First-principles data

crystal  symmetry  case  method  remark  result  experiment
rhombohedral WS₂  -  [11̄00] axis strained uniaxially by +2.4%  r2SCAN+D3(BJ)  -  average volume per atom 18.2 Å3/atom  unstrained WS2 (R3m): volume 17.74 Å³/atom (diffraction)
Co3Al2Ge2  Immm  +1% biaxial strain in the (100) plane, other dimensions held  DFT-PBEsol  -  lowest Γ-point phonon frequency excluding acoustic modes (imaginary reported as negative) 103.5 1/cm  -
Fr2NaInF6  Fm-3m  -  mTASK  -  CBM effective mass 0.79 m0  -
CsCaInBr₂Cl₄  C2  -  DFT (r2SCAN)  -  average of the 6 shortest interatomic distances from the Ca site 2.790 angstrom  -
laitakarite (Bi4Se3)  R-3m  -  GFN1-xTB (tight binding)  -  average volume per atom 27.5 Å3/atom  volume 30.08 Å³/atom (diffraction)
In₅P₂As₃  Cm  P = 6 GPa  r2SCAN0  -  computed minimum vertical band gap 2.149 eV  In5P2As3 (alloy, F-43m): band gap 0.79 eV (film, 77 K, photoluminescence)
LaAg₃Si₂  Cmmm  -  SOGGA  -  average volume per atom 18.5 Å3/atom  -
Sc₃Zr₂TiCo₆  Cmmm  -2.4% equibiaxial strain in (001)  DFT (r2SCAN)  doubtful  longest Ti–neighbour distance in the first coordination sphere 2.642 angstrom; relative change in the (001) interplanar spacing 1.487 %  -
CdAlSbSe  R3m  -  PET-OMAD-S (machine-learned potential)  -  heat of formation -0.38 eV atom⁻¹  -
HfSiGe₂O₈  P2/m  -  DD-r2SCANH  -  computed energy gap 4.80 eV  -
Cs₂ZnSiTe₄  I4̄2m  -  DFT-PBEsol  -  CBM effective mass 0.39 m0  -
Fr₂MnI₂Cl₄  I4/mmm  +1% (001) biaxial strain, out-of-plane dimension fixed  DFT-PBEsol  doubtful: the gap is so narrow that the bands may be crossed or inverted  computed energy gap 0.12 eV  -
ZnTa2Se6  P42/mnm  -  SevenNet-0 (machine-learned potential)  -  heat of formation -0.53 eV atom⁻¹  -
ZrAgZn₂  F4̄3m  -  MACE-MPA-0 (machine-learned potential)  -  longitudinal wave velocity of the polycrystalline aggregate 4.330 km s⁻¹; transverse elastic wave velocity in the polycrystal 2.008 km s⁻¹; θD^el 260.6 K  -
tetragonal GeO₂  -  -  QSGW  -  computed minimum vertical band gap 5.446 eV  band gap 4.68 eV (rutile)
BaZrO3  I4/mcm  +1.5% biaxial strain in the (001) plane  DFT-PBEsol  -  lowest Γ-point phonon frequency excluding acoustic modes (imaginary reported as negative) -61.79 1/cm; mean high-frequency relative permittivity 4.935; static refractive index n(0) averaged over directions 2.221; birefringence (ne − no) 0.009  unstrained BaZrO3 (Pm-3m): electronic permittivity 4
Ga2Al4N3P3  Cm  -  hybrid DFT (HSE06)  -  computed energy gap 1.03 eV  -
Li2O  Fm-3m  -  WC  -  computed energy gap 4.89 eV  band gap 8.0 eV (single crystal)
TlIrTe2  P-3m1  on the lattice of KIrTe2  hybrid DFT (HSE06)  without LO-TO splitting  top zone-centre optical mode 183 1/cm  -
SrMg2InSn  I4mm  -  PET-OMAD-S (machine-learned potential)  -  polycrystalline shear modulus in the Voigt-Reuss-Hill approximation 21.80 GPa; Young's modulus (Voigt–Reuss–Hill average) 54.85 GPa; elastic stiffness constant C11 56.17 GPa; elastic stiffness constant C12 27.30 GPa; elastic stiffness constant C13 24.76 GPa; elastic stiffness constant C33 76.91 GPa  -
CoCuGa₂  I4̄m2  -  PBEsol+SOC  -  N(E) within ~0.2 eV of EF 0.370 states/eV per atom  -
InN  F-43m  -  hybrid DFT (HSE06)  -  computed minimum vertical band gap 0.563 eV  band gap 0.61 eV (zincblende, direct)
Mg₂PbSiSb₄  I4̄  -0.8% equibiaxial strain in (001)  DFT (r2SCAN)  without LO-TO splitting  top zone-centre optical mode 328 1/cm  -
Cu4P  I4/m  -  hybrid DFT (HSE06)  -  N(E) within ~0.2 eV of EF 0.221 states/eV per atom  -